Simulation summary

## LiGaSeS in I2_12_12_1, No. 24, +0.75% biaxial strain parallel to (001)
hybrid DFT (HSE06) results
remark: without LO-TO splitting
top optical phonon: 346 cm⁻¹

## La4ZrPb3O4 in I4mm, No. 107
DFT (r2SCAN) results
remark: without LO-TO splitting
top optical phonon: 507 cm⁻¹

## IrPt in Pmma, No. 51, with the lattice vectors of CoPt
DFT (r2SCAN) results
remark: without LO-TO splitting
top optical phonon: 257 cm⁻¹

## Hf2PtSe3STe2 in Cm, No. 8, +3% biaxial strain parallel to (001)
r2SCAN+D3(BJ) results
remark: without LO-TO splitting
top optical phonon: 341 cm⁻¹

## LaScPt2Zn in I-4m2
hybrid DFT (HSE06) results
remark: without LO-TO splitting
top optical phonon: 237 cm⁻¹

## InBiTe2 in R-3m, No. 166
HSE12 results
remark: without LO-TO splitting
top optical phonon: 109 cm⁻¹

## kesterite-type Cu2ZnGeTe4, -1% uniaxial deformation along [100]
DFT (r2SCAN) results
remark: without LO-TO splitting
top optical phonon: 215 cm⁻¹

## RbReCl6 in R-3, No. 148, (10-10) biaxial strain, ε_∥ = +1%, ε_⊥ = 0
SevenNet-0 (machine-learned potential) results
remark: without LO-TO splitting
top optical phonon: 328 cm⁻¹

## LaAsO4 in I4_1/a, No. 88, P = 1.5 GPa
r2SCAN+D3(BJ)-ATM results
remark: without LO-TO splitting
top optical phonon: 841 cm⁻¹

## α-CaF2, +0.75% uniaxial deformation along [110]
DFT (PBEsol) results
remark: without LO-TO splitting
top optical phonon: 319 cm⁻¹
expt.: unstrained CaF2 (fluorite, Fm-3m): highest zone-centre phonon = 320 cm⁻¹ (Raman spectroscopy)

## MgTe in P42/mnm
DFT (LDA) results
remark: without LO-TO splitting
top optical phonon: 282 cm⁻¹

## MgCd2Hg2Se5 in Imm2, No. 44
DFT (PBEsol) results
remark: without LO-TO splitting
top optical phonon: 288 cm⁻¹

## Mg2Cd3Se5 in R-3m, +1.8% shear strain between [1-100] and [11-20]
PET-OMAD-S (machine-learned potential) results
remark: without LO-TO splitting
top optical phonon: 278 cm⁻¹

## In2AlGaSe4 in P1
DFT (r2SCAN) results
remark: without LO-TO splitting
top optical phonon: 382 cm⁻¹

## TaPt in P4/nmm, No. 129
PET-OMat-S (machine-learned potential) results
remark: without LO-TO splitting
top optical phonon: 186 cm⁻¹

## SrAgO2 in C2/m, No. 12, -1.2% uniaxial deformation along [001]
DFT (r2SCAN) results
remark: without LO-TO splitting
top optical phonon: 520 cm⁻¹

## Na2LiSb in F-43m, No. 216
MACE-MPA-0+D3(BJ) (machine-learned potential) results
remark: without LO-TO splitting
top optical phonon: 272 cm⁻¹

## VCu3 in Pm-3m, No. 221
DFT (PBEsol) results
remark: without LO-TO splitting
top optical phonon: 258 cm⁻¹

## Ga2TeS in P63mc
rVV10 results
remark: without LO-TO splitting
top optical phonon: 286 cm⁻¹

## InAl4N3As2 in R3m, No. 160, with the lattice vectors of InGa4N3As2
DFT (r2SCAN) results
remark: without LO-TO splitting
top optical phonon: 699 cm⁻¹

## LaGaAl in C2/m
MACE-MPA-0 (machine-learned potential) results
remark: without LO-TO splitting
top optical phonon: 266 cm⁻¹

## LiLaO2 in R-3m
hybrid DFT (HSE06) results
remark: without LO-TO splitting
top optical phonon: 789 cm⁻¹

## PtAg in Pm-3m
hybrid DFT (HSE06) results
remark: without LO-TO splitting
top optical phonon: 171 cm⁻¹

## In4AsP3 in Pm-3m
hybrid DFT (HSE06) results
remark: without LO-TO splitting
top optical phonon: 255 cm⁻¹